Computed values

| compound | space group | system | lab value | functional | calculated band gap [eV] |
|---|---|---|---|---|---|
| TiY2CaO6 | #146 | on the lattice of CaIn2TiO6 | - | GW (G₀W₀@HSE06) | 6.4 |
| In2MgSe2S2 | #1 | - | - | r²SCAN+D3(BJ) | 2.1 |
| Ga2AsSb | #156 | at 2 GPa | GaAs0.5Sb0.5 (alloy, F-43m) at ambient pressure: band gap = 0.81 eV | PBEsol | 0.0 |
| InPtHfLi | #216 | on the lattice of LiHfPtAl | - | LDA | 1.5 |
| ZrSn3S7Se | P3m1 | - | - | DD-RSH-CAM | 1.7 |
| YLi2O6I | #148 | at 8 GPa | - | HSE06 | 5.2 |
| NiSrF6 | #166 | - | - | r²SCANh | 3.5 |
| ZnCuAgGeTe4 | #82 | -1.5% biaxial strain in the (001) plane | - | r²SCAN+SOC | 0.0 |
| In3LiSc3Si2 | #189 | on the lattice of Sc3CuIn3Si2 | - | PBEsol | 0.0 |
| Ta2Ca4O9 | #176 | - | - | r²SCAN+rVV10 | 5.0 |
| marcasite-type FeSe2 | Pnnm | at 4 GPa | FeSe2 (orthorhombic, Pnnm) at ambient pressure: band gap = 1.0 eV | TPSSh | 1.4 |
| In3ZnAsTe4 | #1 | - | - | HSEsol | 1.3 |
| ScNaTe2 | R3m | on the lattice of ScAgTe2 | unstrained ScNaTe2 (R-3m): band gap = 1.2 eV (powder, optical absorption) | B1WC | 1.9 |
| α-platinic oxide | #186 | - | PtO2 (P-3m1): band gap = 1.3 eV (film, optical) | HLE16 | 1.5 |
| CuCs4KO2Se | #123 | - | - | GW (G₀W₀@r²SCAN) | 1.9 |
| CdPb2S2Se | #8 | - | - | mBEEF | 1.6 |
| Zn3BeTe4 | #121 | - | - | DSH | 3.1 |
| Zn6Se5O | #6 | - | - | r²SCAN50+SOC | 3.6 |
| marcasite-type ruthenium dinitride | - | - | - | r2SCAN | 0.0 |
| Co2CrVTa2 | #12 | - | - | HSE06 | 0.0 |
| 3R-CuScO2 | - | - | optical gap = 3.88 eV (3-layer polytype, powder, UV-vis absorption spectra) | r2SCAN | 2.5 |
| Ir2BaP2 | #139 | - | - | HSE06 | 0.0 |
| AlB2N3 | #156 | - | - | M06-2X | 7.3 |
| GaCsAsH | #156 | - | - | HLE16 | 1.3 |
| BaPt2P4 | Immm | - | - | r2SCAN | 0.0 |
| Ir4P4TeSe3 | R3 | on the lattice of Ir4As4TeSe3 | - | r2SCAN | 1.5 |
| ZnCaTe2 | #162 | - | - | HSE06 | 0.0 |
| IrNiCu | I4mm | at 2.5 GPa | - | HSE06 | 0.0 |
| VBaF6 | #166 | - | - | HSE06 | 3.3 |
| In2Ag2SeS3 | #5 | +1% biaxial strain in the (001) plane | - | r2SCAN | 0.7 |
| YRu2P2 | I4/mmm | +3.38% shear strain between [100] and [001] | - | HSE06 | 0.0 |
| Na3H2F | #71 | at 1.5 GPa | - | PBEsol+D3(BJ) | 3.7 |